Simulation summary

InGa3AlP5 (R3m), neutral v_Ga (site 1 of 3), 40-atom cell by r²SCAN+D3(BJ)-ATM (remark: doubtful: the moment doesn't fit the electron count, so bands are partly filled on this k-mesh) => total magnetization of the cell 1.194 Bohr magnetons, maximum local spin moment 0.337 Bohr magnetons
Fe3CoB2 (Fmm2), (110) surface, 7.2 Å film by LDA => vacuum work function 4.41 eV
alpha-Zr, (11-20) surface, 8.1 Å film by GGA-PBEsol => electronic density of states near the Fermi level (within about 0.2 eV) 1.109 states/eV per atom
InGaAl2N4 (P-42m), neutral v_In, 32-atom cell by r²SCAN => average outward displacement of the defect's nearest neighbors 0.038 Å, largest host-atom relaxation distance 0.048 Å
alpha-Sn (Fd-3m), (001) surface, 8.2 Å film, hydrogen-capped by LDA => valence band maximum below the vacuum level 5.04 eV
Ga5As3Sb2 (Cm), (010) surface, 4.2 Å film by PBE+D3(BJ) => computed band gap 1.35 eV [expt.: GaAs0.6Sb0.4 (alloy, F-43m): band gap 0.95 eV (298 K, E0 transition; flash-evaporated films and bulk samples, optical measurement)]
CdCoO2 (R-3m), (10-10) surface, 5.3 Å film by GGA-PBEsol => electronic density of states near the Fermi level (within about 0.2 eV) 0.573 states/eV per atom, spin polarization near EF -77.19 %, maximum local spin moment 2.388 Bohr magnetons
Sb2SeTe2 (R3m), sheet, 1 layer by PBE0@PBE => computed min. direct gap 1.745 eV [expt.: bulk Sb2SeTe2 (alloy, R-3m): band gap 0.24 eV (300 K, infrared transmission)]
SnSi5Ge6 (Cm) by mBJ => computed band gap 0.88 eV
CsRbSb2O6 (Fm-3m) by GGA-PBEsol => polycrystalline transverse sound velocity 3.852 km s⁻¹, θD from the mean sound velocity 528.9 K
Mg2Si (Fm-3m), neutral Si-on-Mg antisite, 24-atom cell, Mg-rich by r²SCAN => E_form 2.49 eV
HfZrSi2O8 (I-4m2), Sb_Si (site 1 of 2), 1 in 6 by GGA-PBEsol => unit-cell parameter a 6.608 Å, cell parameter along the c axis 6.099 Å, doped-site bond distance d_avg, averaged over the 4 nearest neighbours 1.942 Å, volume change per atom 2.635 %